DFT results

Q: What does PBE give for an ordered Ge₀.₈Si₀.₂(100) slab (C2/m) (film thickness: 17.4 Å, termination: H)?
A: The electron affinity is 3.89 eV.

Task: estimate the r2SCAN+D3(BJ) result for AgP₂Se₆V (C2) (remark: doubtful: the run may have ended in a false, metastable or unconverged electronic or spin state).
Answer: heat of formation -0.36 eV/atom

Task: estimate the PBEsol result for the (110) surface of L10 CoPt (P4/mmm) (9.4 Å film).
Answer: average nearest-neighbor distance 2.574 Å, film thickness (nucleus to nucleus) 7.489 Å and shortest interatomic distance 2.550 Å

Task: estimate the PBE+D3(BJ) result for In4AlGaSe3S3 (Cm).
Answer: heat of formation -0.56 eV/atom

Q: What does PBE give for the (100) surface of HfWO4 (P21) (14.9 Å film) (remark: doubtful: the gap is so narrow that the bands may be crossed or inverted)?
A: The calculated band-gap energy is 0.14 eV.

Task: estimate the SevenNet-0 (machine-learned potential) result for the platinum nickel silicide Pt₃Ni₅Si₄ (P3m1).
Answer: modulus of rigidity (Hill average) 18.64 GPa, E_VRH 53.38 GPa, second-order elastic constant C11 235.1 GPa, second-order elastic constant C12 217.6 GPa, second-order elastic constant C13 120.3 GPa and second-order elastic constant C33 100.9 GPa

Q: What does MACE-MPA-0 (machine-learned potential) give for rhombohedral LaAlO3 (R-3c)?
A: The volume per atom is 11.2 Å³/atom.
Measurements on it find a volume of 10.85 Å³/atom (diffraction).

Q: What does PBE give for an AlGaNP(112̄0) slab (R3m) (7.1 Å thick)?
A: The calculated band-gap energy is 0.97 eV.

Task: estimate the LDA result for a nanosheet of CdI2-type hafnium disulfide (2 ML).
Answer: ionization potential 6.60 eV

Q: What does PBEsol give for Mg-site Au (Au(Mg)) in Mg-Al compound MgAl₇ (R3̄m) (1 in every 4 substituted)?
A: The density of electronic states g(E) within roughly 0.4 eV on either side of the Fermi level is 0.396 states/eV per atom.

Q: What does r²SCAN give for a (010) slab of titanium monosilicide (TiSi) (ca. 7 Å thick, outermost silicon exchanged for copper)?
A: The calculated band-gap energy is 0.00 eV.

Task: estimate the r²SCAN result for ordered Ta₀.₅Nb₀.₅P (Pc).
Answer: volume per atom 15.8 Å³/atom

Task: estimate the PBEsol result for a neutral vacancy on the Si sublattice (V(Si)) in molybdenum manganese silicide MoMn₂Si (Fm3̄m) (32 atoms per supercell).
Answer: average outward displacement of the defect's nearest neighbors -0.028 Å and largest displacement of a host atom 0.030 Å

Task: estimate the PBE result for a (110) slab of Ni-Cu-Al compound Ni₂Cu₃Al₅ (P4/mmm) (8.3 Å thick).
Answer: average nearest-neighbor distance 2.504 Å, film thickness (nucleus to nucleus) 6.496 Å and shortest interatomic distance 2.411 Å

Q: What does PBE give for Si-site As (As(Si)) (next to 5 Co and 3 Fe) in iron cobalt silicide Fe₃Co₃Si₂ (R3m) (25% As doping) (remark: doubtful)?
A: The density of electronic states g(E) within roughly 0.4 eV on either side of the Fermi level is 0.568 states/eV per atom and the spin polarization near the Fermi level is -21.60 %.

Task: estimate the PBEsol result for a (100) slab of zirconia (ZrO₂) (C2/m) (19.0 Å thick).
Answer: electron affinity 2.76 eV
Experiment gives ZrO2 (phase not stated) an electron affinity of 2.5 eV.